First-principles data

| formula | space group | method | remark | result | experiment |
|---|---|---|---|---|---|
| Ta-Nb-W-Al compound Ta2NbW2Al4 | C2/m | DFT-r2SCAN | - | density 10.56 g/cm³; mean distance to the nearest neighbour 2.730 Å; lattice constant a 13.25 Å; lattice constant b 3.490 Å; lattice constant c 6.699 Å; β of the conventional cell 109.1 ° | - |
| BaYFe2O5 | P4/mmm | DFT-PBEsol | - | density 6.446 g/cm³; mean distance to the nearest neighbour 2.082 Å; lattice constant a 3.849 Å; lattice constant c 7.265 Å; mean distance from the Y site to its 8 nearest neighbours 2.390 Å | a = 3.925, c = 7.568 Å (diffraction) |
| HfTi2PdNi3P4 | Pm | DFT-r2SCAN | - | density 7.258 g/cm³; mean distance to the nearest neighbour 2.339 Å; lattice constant a 6.153 Å; lattice constant b 3.622 Å; lattice constant c 6.986 Å; β of the conventional cell 90.14 ° | - |
| Sn3MgS2Se2 | R-3m | DFT-r2SCAN | - | density 5.146 g/cm³; mean distance to the nearest neighbour 2.869 Å; lattice constant a 4.074 Å; lattice constant c 40.57 Å; mean distance from the Sn site to its 6 nearest neighbours 2.960 Å | - |
| AlCr3FeZnSe8 | R3m | DFT-r2SCAN | not the ground state | density 5.300 g/cm³; mean distance to the nearest neighbour 2.474 Å; lattice constant a 7.462 Å; lattice constant c 18.24 Å; mean distance from the Fe site to its 4 nearest neighbours 2.439 Å | - |
| MgCr2Cl6 (magnesium chromium chloride) | C2/m | r2SCAN+rVV10 | - | density 2.843 g/cm³; mean distance to the nearest neighbour 2.396 Å; lattice constant a 15.12 Å; lattice constant b 3.735 Å; lattice constant c 7.245 Å; β of the conventional cell 103.2 ° | - |
| Ga2AlNAs2 | P-3m1 | DFT-r2SCAN | - | density 5.928 g/cm³; mean distance to the nearest neighbour 2.421 Å; lattice constant a 3.434 Å; lattice constant c 9.058 Å; mean distance from the Ga site to its 3 nearest neighbours 2.291 Å | - |
| Ti5W4 | I4/mmm | DFT-r2SCAN | - | density 10.98 g/cm³; mean distance to the nearest neighbour 2.696 Å; lattice constant a 9.623 Å; lattice constant c 3.183 Å; mean distance from the Ti site to its first shell of neighbours 2.956 Å | - |
| FeRuAu2O8 (iron ruthenium gold oxide) | I-4 | DFT-r2SCAN | - | density 7.633 g/cm³; mean distance to the nearest neighbour 1.801 Å; lattice constant a 4.920 Å; lattice constant c 12.20 Å; mean distance from the Au site to its 8 nearest neighbours 2.438 Å | - |
| RbCrVCl6 (rubidium chromium vanadium chloride) | P-31m | DFT-r2SCAN | - | density 2.613 g/cm³; mean distance to the nearest neighbour 2.515 Å; lattice constant a 6.294 Å; lattice constant c 14.86 Å | - |
| Mg-Hf-Nb-Ag compound MgHfNbAg | P4mm | DFT-r2SCAN | - | density 8.785 g/cm³; mean distance to the nearest neighbour 2.924 Å; lattice constant a 2.981 Å; lattice constant c 8.584 Å; mean distance from the Nb site to its 12 nearest neighbours 3.040 Å | - |
| BiAt3 | R-3 | rev-vdW-DF2 | - | density 7.665 g/cm³; mean distance to the nearest neighbour 3.184 Å; lattice constant a 7.723 Å; lattice constant c 21.11 Å; mean distance from the Bi site to its 6 nearest neighbours 3.197 Å | - |